| Crystal | Symmetry | System | Method | Remark | Result | measured |
|---|---|---|---|---|---|---|
| Al2Ga2N3As | Cm | - | DFT-r2SCAN | - | D(E) averaged from about 0.4 eV below to about 0.4 eV above EF 0.036 states/eV per atom; maximum zone-centre vibrational frequency of the computational cell 620.4 cm^-1; formation energy referenced to the Cm phases of Ga4N3As and Al4N3As -29.41 meV atom⁻¹ | - |
| MnS2Zn | #115 | - | DFT (LDA) | - | net spin moment 0.00 Bohr magnetons per atom | - |
| 3R-silver indium oxide | - | -1.6% biaxial strain in the (11-20) plane | PBEsol+D3(BJ) | - | E_strained − E_unstrained 6.090 meV atom⁻¹; mean in-plane stress (negative in compression) -4.242 GPa | - |
| AuBa2Bi | #225 | - | GW (G0W0@r²SCAN) | - | calculated band gap 0.96 eV | - |
| Al3As2N | #44 | - | optB88-vdW | - | D(E) averaged from about 0.2 eV below to about 0.2 eV above EF 0.021 states/eV per atom | - |
| Be2MgS3 | #9 | - | DFT-r2SCAN | - | Voigt–Reuss–Hill shear modulus 43.07 GPa; aggregate Young's modulus Y (VRH) 110.1 GPa; Poisson's ratio from the Hill-averaged bulk and shear moduli 0.278; longitudinal wave speed cL in a polycrystal 7.850 km s⁻¹; polycrystalline shear wave velocity 4.354 km s⁻¹ | - |
| Br4I2K2Te | #87 | - | DFT-HSE06 | - | ΔEf -1.05 eV/atom | - |
| PtS4Sn | #164 | - | PET-OMat-S+D3(BJ) (machine-learned potential) | - | elastic modulus C44 20.01 GPa; Poisson's ratio from the Hill-averaged bulk and shear moduli 0.229 | - |
| LaNa2S3ScSe | #6 | on the lattice of Na2YScSeS3 | DFT-PBEsol | - | lowest zone-center optical phonon frequency (negative if imaginary) 70.86 cm^-1; average high-frequency dielectric constant 6.334; static refractive index n(0) averaged over directions 2.517 | - |
| As2P3Ta5 | #187 | - | PET-OMat-S (machine-learned potential) | - | elastic modulus C44 188.3 GPa; Poisson's ratio from the Hill-averaged bulk and shear moduli 0.236; longitudinal wave speed cL in a polycrystal 5.472 km s⁻¹; polycrystalline shear wave velocity 3.215 km s⁻¹; θD^el 416.3 K | - |
| GeMnRhTi | #216 | +1.6% biaxial strain in the (001) plane, other dimensions held | DFT (LDA) | doubtful: the gap is so narrow that the bands may be crossed or inverted | calculated smallest direct gap 0.071 eV | - |
| CsIrS2 | #160 | - | DFT-PBEsol | - | ε(0) 11.8 | - |
| cadmium telluride | #160 | - | Stillinger-Weber (force field) | - | volume 34.0 Å3/atom | CdTe (F-43m): volume 34.01 Å³/atom (diffraction) |
| GeMoSi3V | #8 | - | HSE12 | - | calculated band gap 0.00 eV | - |
| MgScRh4 | F-43m | - | optB88-vdW | doubtful: it includes the strain energy of another functional's geometry | ΔEf -0.52 eV/atom | - |
| GaMgPt6 | #123 | - | DFT-PBEsol | - | D(E) averaged from about 0.2 eV below to about 0.2 eV above EF 0.672 states/eV per atom; Voigt–Reuss–Hill shear modulus 91.55 GPa; aggregate Young's modulus Y (VRH) 242.4 GPa; elastic modulus C11 311.5 GPa; elastic modulus C12 186.6 GPa; elastic modulus C13 188.6 GPa | - |
| AsGa2InSb2 | #44 | +3% uniaxial strain along [001] | PET-MAD-S 1.6 (machine-learned potential) | - | volume 29.0 Å3/atom | - |
| barium hexafluoroplumbate | #148 | - | DFT-PBEsol | - | bulk modulus B0 37 GPa | - |
| AgCaCuSi2 | #119 | at 4.5 GPa | DFT-PBEsol | - | lowest zone-center optical phonon frequency (negative if imaginary) 116.6 cm^-1 | - |
| beta-tungsten(VI) oxide | #60 | at 3 GPa | DFT-HSE06 | - | volume 13.1 Å3/atom | WO3 (P21/c) at ambient pressure: volume 13.22 Å³/atom (diffraction) |
| AuFORa | #129 | - | DFT (LDA) | - | lowest zone-center optical phonon frequency (negative if imaginary) -215.4 cm^-1 | - |
| NbSe6Ti2 | #148 | - | r²SCAN+D3(BJ) | - | volume 21.8 Å3/atom | - |
| Ac4I2N2SeTe | #8 | - | DFT-HSE06 | - | calculated band gap 1.79 eV | - |
| Br6GaRbZn | #149 | on the lattice of RbZnInBr6 | DFT-r2SCAN | without LO-TO splitting | top zone-centre optical mode 202 cm^-1 | - |